First-principles data

formula, space group, system, method, remark, result, observed
Ag3RuSc2(101) surface, P4/mmm, "outermost layer ScAg, subsurface RuAg", r²SCAN, -, direction-averaged surface stress (tensile positive) 2.0 N/m, -
4H-silicon carbide, -, "point defect Sc_C, Wyckoff position 2b at (1/3, 2/3, 0.44), growth conditions that minimize the defect formation energy", r2SCAN with HSE06 band edges, further charges may be stable, defect formation energy at the valence band maximum (q = +3) 5.40 eV; defect formation energy at the valence band maximum (q = +2) 6.02 eV; defect formation energy at the valence band maximum (q = +1) 7.12 eV; defect formation energy at the valence band maximum (q = 0) 9.71 eV; defect formation energy at the valence band maximum (q = -1) 12.90 eV; defect formation energy at the valence band maximum (q = -2) 16.41 eV, -
Sc3InS6, R3, "interstitial Sc, in the growth that favours it most", r2SCAN with HSE06 band edges, further charges may be stable, defect formation energy at the valence band maximum (q = +3) -3.70 eV; defect formation energy at the valence band maximum (q = +2) -2.13 eV; defect formation energy at the valence band maximum (q = +1) -0.44 eV, -
zinc-blende indium antimonide, F-43m, "point defect V_In, under the most favorable growth conditions for the defect", r2SCAN+rVV10 with HSE06 band edges, further charges may be stable, defect formation enthalpy with the Fermi energy at midgap 1.98 eV, -
Ta6O19Te2, P63/m, "point defect V_O, 12i site at (0.06, 0.63, 0.56), under the growth conditions most favorable for the defect", r2SCAN+rVV10 with HSE06 band edges, -, defect formation energy at the valence band maximum (q = +2) -3.05 eV; defect formation energy at the valence band maximum (q = +1) -0.43 eV; defect formation energy at the valence band maximum (q = 0) 1.92 eV, -
full-Heusler TiCo2Si(111) surface, -, "outermost layer Ti, subsurface Co and, on the other side, outermost layer Co, subsurface Si", r²SCAN, -, mean surface energy γ 2.75 J m⁻²; tensile surface stress averaged over both faces and all in-plane directions 4.0 N/m, -
wurtzite cadmium selenide, P63mc, -, r2SCAN+rVV10, -, atomic volume 28.4 A^3/atom, volume 28.05 Å³/atom (diffraction)
SnO, Pmn21, Sb on Sn's site, r2SCAN+rVV10 with HSE06 band edges, -, trap level Et − Ev (+/-) 1.70 eV; trap depth Ec − Et (+/-) 0.38 eV, -
Sr4Nb2O9, P63/m, interstitial O, r2SCAN with HSE06 band edges, further charges may be stable, no. of unpaired electrons for defect charge 0 0.00; no. of unpaired electrons for defect charge -1 1; no. of unpaired electrons for defect charge -2 0.00, -
chalcopyrite SnMgSb2, -, point defect Sn_i, r2SCAN+rVV10 with HSE06 band edges, further charges may be stable, trap level Et − Ev (2+/+) 0.50 eV; trap depth Ec − Et (2+/+) 0.53 eV; trap level Et − Ev (+/0) 0.65 eV; trap depth Ec − Et (+/0) 0.37 eV, -
pseudowollastonite (calcium metasilicate), C2/c, "(112) facet, outermost layer O (out of SiO4), subsurface Ca (out of CaSi), O, a half-occupied layer of Ca2Si2O4, O, O, Si (out of CaSi), CaO2, SiO3 (out of SiO4) and Ca2SiO2, from the bulk band edges", HSE06, -, ionisation energy 8.28 eV, -
RhPdAgO4(001) surface, Imma, "outermost layer Ag, subsurface 2 O, from the bulk band edges", HSE06, -, electron affinity 4.72 eV, -
ZnTa2O6, P42/mnm, "(100) surface, ending in 3 O over ZnTa2, from the bulk band edges", r²SCAN, -, electron affinity 4.51 eV, -
antiperovskite Pt3SrP(100) surface, -, "outermost layer a half-occupied layer of SrPtP, subsurface 2 Pt", r²SCAN, -, workfunction 3.91 eV, -
GaPSeS3, P1, point defect H_i, HSE06, -, trap level Et − Ev (+/-) 1.85 eV; trap depth Ec − Et (+/-) 1.29 eV, -
ThCr2Si2-type Co2SrP2(103) surface, -, "outermost layer Co, subsurface P", r²SCAN, -, direction-averaged surface stress (tensile positive) 0.7 N/m, -
Mg2Si (magnesium silicide), Pnma, "(100) facet, outermost layer Mg, subsurface Mg and 2 Si", r²SCAN, -, surface energy 0.74 J m⁻², -
K5AuP2, P63/mmc, "(10-10) surface, ending in half a plane of K over K3AuP2", r2SCAN+rVV10, -, outward relaxation of surface K atoms relative to the slab center -0.01 Å, -
rock-salt magnesium selenide, Fm-3m, point defect Al_Mg, r2SCAN with HSE06 band edges, -, emission FWHM at 300 K for hole capture in charge state 0 0.41 eV, -
K4BeP2, R-3m, "P vacancy, in the growth that favours it most", r2SCAN+rVV10 with HSE06 band edges, further charges may be stable, defect formation energy at the valence band maximum (q = +2) 0.57 eV; defect formation energy at the valence band maximum (q = +1) 0.14 eV, -
In5RbS8, C2/m, "point defect S_In, 4i site at (0.21, 0, 0.84)", r2SCAN with HSE06 band edges, further charges may be stable, "zero-phonon energy for hole capture at a centre of charge -1 1.41 eV; lattice relaxation energy for hole capture by the -1 charge state 0.62 eV; mean phonon energy Eph for capture of a hole by the -1 charge state 18 meV; HR factor S, lower limit (h⁺ capture, charge state -1) 35.2; classical nonradiative hole-trapping barrier (defect charge -1 before capture) 0.25 eV; luminescence band maximum for radiative capture of a hole by the defect with charge -1 0.79 eV", -
CrBO3 (chromium borate), R-3c, "(01-12) facet, outermost layer a half-occupied layer of BO, subsurface O", r2SCAN+U, -, outward relaxation of surface B atoms relative to the slab center -0.56 Å; outward relaxation of surface O atoms relative to the slab center -0.18 Å, -
CuKS, Pnma, point defect K_Cu, r2SCAN+rVV10 with HSE06 band edges, -, no. of unpaired electrons for defect charge +1 1; no. of unpaired electrons for defect charge 0 0.00, -
TaScSr2O6, P21/c, "vanadium at the Sc position, under the most favorable growth conditions for the defect", r2SCAN with HSE06 band edges, -, defect formation energy at the valence band maximum (q = +2) -5.04 eV; defect formation energy at the valence band maximum (q = +1) -2.73 eV; defect formation energy at the valence band maximum (q = 0) 0.17 eV; defect formation energy at the valence band maximum (q = -1) 3.98 eV, -